| Formula | Symmetry | System | Functional | Remark | Result | measured |
|---|---|---|---|---|---|---|
| BaI2 | P-62m, #189 | - | PBE+D3(BJ) | - | density 5.309 g/cm3; mean nearest-neighbor separation 3.528 angstrom; a 9.101 angstrom; c-axis lattice parameter 5.117 angstrom; minimum pair distance r_min around Ba sites 3.434 angstrom | a = 9.147, c = 5.173 Å (anti-Fe2P type, powder, high-pressure form); BaI2 (Pnma): density = 5.15 g/cm³ (printed as specific gravity) |
| Cu3Au-type Pt3Ti | - | - | MACE-MPA-0 (machine-learned potential) | without LO-TO splitting | highest Γ-point phonon frequency 182 cm-1 | - |
| HfO6Pb2Zr | I4mm, #107 | - | PBEsol | - | density 9.114 g/cm3; mean nearest-neighbor separation 2.130 angstrom; a 5.811 angstrom; c-axis lattice parameter 8.419 angstrom; ⟨d⟩ from the Zr site to its 6 NNs 2.095 angstrom | - |
| Mo2NbTi | Imm2, #44 | uniaxially strained by +0.8% along [100] | r²SCAN | - | D(E) averaged from about 0.2 eV below to about 0.2 eV above E_F 0.823 states/eV per atom; ⟨v_F⟩ 4.288 10⁵ m/s; E_strained − E_unstrained 0.630 meV atom⁻¹; stress along the uniaxial loading direction (positive for tension) 1.821 GPa | - |
| O6Pb2TaTi | P4/mmm, #123 | 12 GPa | LAK | - | D(E) averaged from about 0.2 eV below to about 0.2 eV above E_F 0.266 states/eV per atom | - |
| GeMg2O6Si | R3, #146 | - | LDA | doubtful: it includes the strain energy of another functional's geometry | E_f -2.79 eV per atom | - |
| MoO6W | Cmm2, #35 | Cmm2 configuration 2 as starting geometry | RPBE | doubtful: it includes the strain energy of another functional's geometry | E_f -1.93 eV per atom | - |
| CoPtNi | P3m1 | +1.5% uniaxial strain along [11-20] | SevenNet-l3i5 (machine-learned potential) | - | average volume per atom 13.1 Å^3/atom | - |
| C7Hf2Ta4W | Cm, #8 | - | r²SCAN | - | density 14.09 g/cm3; mean nearest-neighbor separation 2.215 angstrom; a 13.89 angstrom; b lattice parameter 3.174 angstrom; c-axis lattice parameter 7.785 angstrom; β (conventional cell) 112.1 degrees | - |
| In3Li4Mn3O12 | F222, #22 | - | r²SCAN | - | largest local spin magnetic moment μ_spin 3.500 μ_B | - |
| 1T-SnSe2 | P-3m1 | -0.5% biaxial strain in the (0001) plane | PBE+D3(BJ) | - | ε_zz (z normal to the (0001) plane) 0.564 % | - |
| AlBaHSi | P3m1, #156 | -0.5% biaxial strain parallel to (0001) | PBE | doubtful | low-frequency dielectric constant 19.6 | - |
| Mn4H5 | P-42m | on the lattice of Ti4H5 | TPSS | - | magnetization M 1.52 μ_B/atom | - |
| CdSeSn2Te2 | P3m1, #156 | fixed Sn2GeSeTe2 cell | r²SCAN | doubtful | D(E) averaged from about 0.2 eV below to about 0.2 eV above E_F 0.060 states/eV per atom | - |
| TaNbP2 | P-6m2 | - | PBEsol | - | E_f -1.05 eV per atom | - |
| cubic ClCsO4 | F-43m, #216 | +1.6% biaxial strain parallel to (001) | PBE | - | E_strained − E_unstrained 0.152 meV atom⁻¹; average in-plane stress (σ_xx + σ_yy)/2 (tensile > 0) 0.319 GPa | - |
| Hf2NiSi4Zr | Pm, #6 | uniaxially strained by +2% along [010] | r²SCAN | - | first-shell Si bond distance (max.) 2.969 angstrom; ⟨ε_⊥⟩ -0.975 % | - |
| MoNb2O8V | Cmm2, #35 | - | PET-OMat-S (machine-learned potential) | not the ground state; doubtful: it relaxed to a cell whose proportions differ from the given one's by over 8% | softest optical mode frequency at q = 0 (negative if unstable) 48.65 cm-1 | - |
| Zr3SiO8 | P2/m | on the lattice of Ti3SiO8 | PBEsol | doubtful: a control may not isolate what it is meant to, or may not be quite as described | direction-averaged hole mass m_h (harmonic mean) 2.132 m_0 | - |
| Hf2N4WZr | P3m1, #156 | 5 GPa | PBEsol | - | calculated band gap 0.00 eV | - |
| Al6NbTa | C2/m, #12 | +2.4% biaxial strain parallel to (001) | PBEsol | - | average volume per atom 16.2 Å^3/atom | - |
| AgCuPtSn | F-43m | - | PET-OMat-S (machine-learned potential) | - | average volume per atom 16.8 Å^3/atom | - |
| rock salt FRb | Fm-3m, #225 | - | r²SCAN | - | incompressibility 31 GPa | bulk modulus = 26.2 GPa (rocksalt, 293 K) |
| Al2PAs | R3m | +0.75% uniaxial strain along [11-20] | RPBE | - | calculated minimum direct band gap 2.108 eV | - |
| cubic KNbO3 | - | +2% biaxial strain parallel to (001) | PBEsol | - | average volume per atom 13.1 Å^3/atom | unstrained KNbO3 (P4mm): volume = 12.98 Å³/atom (diffraction) |
| CaNaSb | P4/nmm, #129 | - | LDA | - | direction-averaged hole mass m_h (harmonic mean) 1.796 m_0 | - |
| ScPbPBr2 | P-6m2 | - | LDA | - | softest optical mode frequency at q = 0 (negative if unstable) -100.2 cm-1 | - |
| Hg3S2Se | P3m1 | - | PBE | - | average volume per atom 28.3 Å^3/atom | - |
| MgCdZn4O6 | P3m1 | - | PBE | doubtful: it includes the strain energy of another functional's geometry | E_f -1.52 eV per atom | - |
| MnRu2Ge | Fm-3m | - | PBE | - | magnetization M 0.76 μ_B/atom | - |
| AsGa2P | P3m1, #156 | +3% biaxial strain parallel to (0001) | GFN1-xTB (tight binding) | - | E_strained − E_unstrained 17.24 meV atom⁻¹; average in-plane stress (σ_xx + σ_yy)/2 (tensile > 0) 3.745 GPa | - |
| Al2C2Ca3Hf3 | P-4m2, #115 | +1% [110] uniaxial strain, lateral dimensions fixed | MACE-MPA-0 (machine-learned potential) | - | E_strained − E_unstrained 1.086 meV atom⁻¹; stress along the uniaxial loading direction (positive for tension) 1.695 GPa | - |